Calculated properties

| compound | space group | functional | volume per atom [A^3/atom] | experiment |
|---|---|---|---|---|
| Rb3Y2Cl9 | P321 | r2SCAN+rVV10 | 30 | - |
| magnesium thioaluminate | No. 166 | r²SCAN | 21 | MgAl2S4 (Pnma): volume 19.10 Å³/atom (diffraction) |
| nickel monophosphide | No. 194 | GGA-PBE | 13 | NiP (Pbca): volume 12.72 Å³/atom (diffraction) |
| CdMgMn₂O₄ | No. 65 | PBE+U | 12 | - |
| Na2Li2Cr3F12 | P42/n | r2SCAN+U | 11 | - |
| Rh₂Si₃Y₃ | No. 63 | r²SCAN | 19 | - |
| La₄O₅Se | No. 12 | GGA-PBE | 19 | - |
| Fe₂Ga₂GeN₅ | No. 1 | r²SCAN | 11 | - |
| Ba₂O₆PuZn | No. 225 | r²SCAN | 14 | - |
| BiMn₃Rh₄ | No. 229 | r2SCAN+rVV10 | 15 | - |
| Li3HS | Pm-3m | GGA-PBE | 11 | - |
| CaCo₂Sb₂ | No. 139 | r²SCAN | 20 | - |
| InNi₃ | No. 194 | r²SCAN | 13 | - |
| AsCr₂O₆Sb | No. 146 | r2SCAN+rVV10 | 14 | - |
| NiHPO₄·4H₂O | No. 1 | r2SCAN+U+rVV10 | 7 | - |
| Ca₂Mg₂O₈SiTi | No. 31 | r2SCANh | 13 | - |
| AlInTe₃ | No. 8 | r²SCAN | 40 | - |
| AgCl₄LiRb₂ | No. 122 | r²SCAN | 27 | - |
| Co₂NaTe₂ | No. 139 | r²SCAN | 23 | - |
| SbCl3F6 | P21/c | r2SCAN+D4 | 19 | SbCl3F6 (Cmce): volume 18.11 Å³/atom (130 K, diffraction) |
| Al₂LaO₆Sc | No. 15 | GGA-PBE | 13 | - |
| Rb2TiBr6 | Fm-3m | GGA-PBE | 35 | - |
| lead(II) iodide | No. 159 | GGA-PBE | 48 | PbI2 (R-3m): volume 41.84 Å³/atom (diffraction) |
| Ba₃Fe₂O₉Te | No. 164 | r2SCAN+U | 13 | - |
| Au₂K₃O₄ | No. 63 | r²SCAN | 19 | - |
| Cl₅Ge₂Rb | No. 40 | r2SCAN+rVV10 | 29 | - |
| Th3BC | C2/m | r²SCAN | 22 | - |
| FeIn₄LiO₈ | No. 216 | r2SCAN+U | 13 | - |
| sulvanite-type Cu3TaSe4 | P-43m | r²SCAN | 23 | - |
| Na₄PdS₃ | No. 71 | optB86b-vdW | 20 | - |
| Cr₄OS₅ | No. 5 | r²SCAN | 16 | - |
| Ba₄Ge₅Ir₃ | No. 146 | GGA-PBE | 27 | - |